Computed values

MACE-MPA-0+D3(BJ) (machine-learned potential) predicts that trigonal GaInS₂ (space group P3m1) has a bulk modulus of 30 GPa.
r2SCAN+rVV10 gives rhombohedral AgCu₃O₂ (space group R3̄m) a bulk modulus of 91 GPa.
Experimentally, GeSe (Pnma) has a bulk modulus of 37.9 GPa. PBEsol predicts that rock-salt GeSe (space group Fm-3m) has a bulk modulus of 68 GPa.
PET-OMAD-S (machine-learned potential) predicts that monoclinic N₆Nb₅Ta (space group Cm) has a bulk modulus of 297 GPa.
MACE-MPA-0+D3(BJ) (machine-learned potential) gives trigonal AlGaSSe (space group P3m1) a bulk modulus of 33 GPa.
PBEsol predicts that LiBPbO4 (space group I-4) has a bulk modulus of 76 GPa.
PET-OMat-S (machine-learned potential) predicts that orthorhombic InN₂Sc (space group Amm2) has a bulk modulus of 178 GPa.
PET-OMAD-S (machine-learned potential) predicts that Ta4NbC5 (space group I4/mmm) has a bulk modulus of 301 GPa.
Measurements on PbTe (Fm-3m) find a bulk modulus of 42.6 GPa (single crystal, 200 K, from single-crystal elastic constants). PBEsol gives rock-salt lead(II) telluride (space group Fm3̄m) a bulk modulus of 45 GPa.
PBE predicts that InAlO3 (space group R-3c) has a bulk modulus of 181 GPa.
MACE-MPA-0+D3(BJ) (machine-learned potential) predicts that monoclinic InLaN₆Sc₄ (space group C2/m) has a bulk modulus of 173 GPa.
Measurements on TiO2 (rutile, P42/mnm) find a bulk modulus of 224 GPa. rigid-ion Morse (force field) predicts that pyrite-type titania (space group Pa3̄) has a bulk modulus of 239 GPa.
GFN1-xTB (tight binding) gives monoclinic Ge₄SiSn (space group C2) a bulk modulus of 52 GPa.
SevenNet-0 (machine-learned potential) predicts that tetragonal AgInSe₄Zn₂ (space group I4̄2m) has a bulk modulus of 48 GPa.
PBE predicts that MnSi2 (space group Fm-3m) has a bulk modulus of 120 GPa.
r2SCAN predicts that trigonal Si₅Sn (space group P3m1) has a bulk modulus of 83 GPa.